Calculated properties

TiSi3O8 in C2/m by PBEsol => a-axis length 8.551 Å, cell length b 5.530 Å, unit-cell parameter c 4.299 Å, crystal density 4.250 g cm⁻³, average nearest-neighbor distance ⟨dNN⟩ 1.790 Å, angle between the a and c axes of the conventional cell 90.79 degrees
NaCl-type scandium antimonide by SevenNet-0 (machine-learned potential) => cell volume per atom 26 Å3/atom; vs experimental value: volume = 24.87 Å³/atom (diffraction)